According to r2SCAN-L, TiCd₂Sn [P4/mmm] has an electronic density of states near the Fermi level (within about 0.2 eV) of 0.484 states/eV per atom and an average Fermi velocity of 4.527 10⁵ m/s.

According to hybrid DFT (HSE06), La2Cu2I [P-6m2] (on the lattice of La2Ni2I) has an electronic density of states near the Fermi level (within about 0.2 eV) of 0.620 states/eV per atom.

According to DFT (PBEsol), BaTiAs₂O₈ [P3̄] has a second-order elastic constant C33 of 66.26 GPa, a second-order elastic constant C44 of 32.28 GPa, a ν_VRH of 0.209, an isotropic aggregate VP of 4.276 km/s, a S-wave velocity of the polycrystalline material of 2.594 km/s and a ΘD (elastic) of 351.5 K.

According to r2SCAN+rVV10, SnTe (tin telluride) [Pnma] (external pressure of 4 GPa) has a d_max from Sn to its first coordination shell of 2.983 Å and a change in cell volume of -11.06 %.

According to PBEsol+DMFT, Zr₄TiNb₃Ge₄ [I4̄2m] has a long-time d-shell moment in the paramagnet (maximum over sites) of 0.160 μB, a largest unscreened (instantaneous) d-shell local moment of 1.728 μB and a quasiparticle mass renormalisation of 1.082.

At the hybrid DFT (HSE06) level, SnSi7 [P-4m2] (+1.2% biaxial strain in the (001) plane) shows a calculated VBM–CBM gap of 0.82 eV.

At the PET-OMAD-S (machine-learned potential) level, Li₂O (lithium oxide) [P4₂/mnm] shows a cell volume per atom of 9.3 Å³/atom. Experimentally, Li2O (Fm-3m) has a volume of 8.22 Å³/atom (diffraction).

At the hybrid DFT (HSE06) level, AgGa₃As₂Se₂ [P4̄m2] shows a cell volume per atom of 24.1 Å³/atom.

At the MACE-MPA-0 (machine-learned potential) level, chalcopyrite silver gallium telluride (-0.75% uniaxial strain parallel to [110]) shows a cell volume per atom of 31.7 Å³/atom. When unstrained AgGaTe2 (I-42d) is measured, the volume is 29.51 Å³/atom (diffraction).

At the DFT (PBEsol) level, RbCdIrBr₆ [P312] shows a static dielectric constant of 6.4.

At the r2SCAN+rVV10 level, ordered TiS₀.₅SeTe₀.₅ [P3m1] shows a cell volume per atom of 22.7 Å³/atom.

According to PET-OMAD-S (machine-learned potential), Hg₃S₂Te [Imm2] has a GH of 13.48 GPa, a Young's modulus (Voigt–Reuss–Hill average) of 37.12 GPa, a ν_VRH of 0.377, an isotropic aggregate VP of 2.959 km/s, a S-wave velocity of the polycrystalline material of 1.314 km/s and a ΘD (elastic) of 145.2 K.